DFT results

Rh2PtCuAl8 in C222; LDA; DOS within ~0.4 eV of EF 0.410 states/eV per atom
TiCuAg3Al in Amm2, no. 38; PET-MAD-S 1.6 (machine-learned potential); ΔEf 0.0 eV per atom
NbPdSi in Pnma, no. 62, (010) face, 9.4 Å thick film; PBEsol; surface energy σ 2.6 J m⁻²
Ca2GaSi in Amm2, no. 38, (110) face, 8.9 Å thick film; WC; theoretical VBM–CBM gap 0.0 eV
Mg6Sn5Bi in C2/m, Ge substituting for Sn (site 3 of 3), 1 in 10; BEEF-vdW; DOS within ~0.4 eV of EF 0.418 states/eV per atom
ordered Hg0.4Zn0.6S0.8Se0.2 in Cm, no. 8, Cl dopant on a S site (site 3 of 4), 1 in every 20 substituted; LDA (remark: doubtful: it includes the strain energy of another functional's geometry); ΔE_sub 0.4 eV
UPS in P4/nmm, no. 129, neutral O interstitial, 24-atom simulation cell; HSE06; DOS within ~0.4 eV of EF 0.293 states/eV per atom; spin polarization ratio near the Fermi energy 31.73 %; net μ_spin per cell 18.43 μB; largest atomic spin magnetic moment 2.322 μB
ordered Sb2Se1.5Te1.5 in Cm, no. 8; rev-vdW-DF2; ΔEf -0.2 eV per atom
Ga6AlP2As5 in Cm, no. 8, Sb dopant on a P site (next to 1 Al and 3 Ga), 1 in every 6 substituted; r²SCAN+rVV10; ΔE_sub 0.9 eV
HfNb2Cr2N5 in R3m, Co substituting for Cr (site 1 of 2), 1 in 8; PBEsol (remark: doubtful); net μ_spin per cell 14.72 μB
Fe3Ga2 in R-3m, no. 166, (11-20) face, 4.0 Å thick film; PBEsol+DMFT; largest long-lived d-shell local moment in the paramagnetic state 2.206 μB; largest instantaneous d-shell moment m_inst 2.568 μB
ordered Zr0.5Ti0.5SnTe4 in C2/m, no. 12; PET-MAD-S 1.6 (machine-learned potential) (remark: doubtful: it includes the strain energy of another functional's geometry); mixing energy relative to Zr3TiTe8 and Sn3TiTe8 in the R-3m structure 15.14 meV per atom
Pd8Cu3 in C2/m, no. 12, Zn dopant on a Cu site (next to 1 Cu and 11 Pd), 1 in every 9 substituted; MS-PBEl; DOS within ~0.4 eV of EF 1.123 states/eV per atom
Sc4Ir2Rh in R-3m, (0001) surface, 14.6 Å film; r²SCAN+D3(BJ)-ATM+SOC; surface energy σ 1.3 J m⁻²
Ga5AlAs3Sb3 in P3m1, no. 156, neutral As-on-Ga antisite (site 3 of 5), 48-atom supercell, elemental reference states; r2SCAN (remark: doubtful); formation energy E_f 1.7 eV
ordered In0.5Ga0.5P0.75Sb0.25 in P3m1, no. 156; r2SCAN; lattice parameter along the a axis 8.218 angstrom; lattice constant c 13.72 angstrom
B2 VRu in Pm-3m, no. 221; r2SCAN (remark: doubtful: a missing or small moment may come from starting with too little spin, or none); lattice parameter along the a axis 2.986 angstrom; crystal density 9.479 g/cm^3; ⟨dNN⟩ 2.586 angstrom; average distance d_avg from Ru to the 8 nearest atoms 2.586 angstrom; vs measured: a = 3.003 Å (polycrystal, X-ray diffraction)
Sc4AsTe3 in I4/mmm, no. 139; PET-MAD-S 1.6 (machine-learned potential); single-crystal elastic constant C44 20.77 GPa; Poisson's ratio νH in the Hill approximation 0.282; vL (polycrystal) 4.472 km s⁻¹; isotropic aggregate VS 2.464 km s⁻¹; θD from the mean sound velocity 281.9 K
RhAl3S6 in R-3, no. 148; r²SCAN+D3(BJ)-ATM; ΔEf -1.1 eV per atom
Mn5Ir in P-62m, no. 189, (10-10) face, 7.6 Å thick film; HISS (remark: doubtful: it includes the strain energy of another functional's geometry); surface energy σ 2.3 J m⁻²
IrBr3 in C2/m; rVV10; mean atomic volume 27 Å³/atom; vs measured: volume = 25.96 Å³/atom (diffraction)
Sr2Sc2Bi2S in I4/mmm, no. 139; HSE06; theoretical VBM–CBM gap 0.0 eV
NaLiMnI3Br in P1, no. 1; vdW-DF-C09; hole eff. mass (directional harmonic avg.) 1.333 m_e; largest atomic spin magnetic moment 4.444 μB
Mg3Y3Ag2Zn in P31m, no. 157, neutral Zn-on-Ag antisite, 27-atom simulation cell; optPBE-vdW; DOS within ~0.4 eV of EF 0.796 states/eV per atom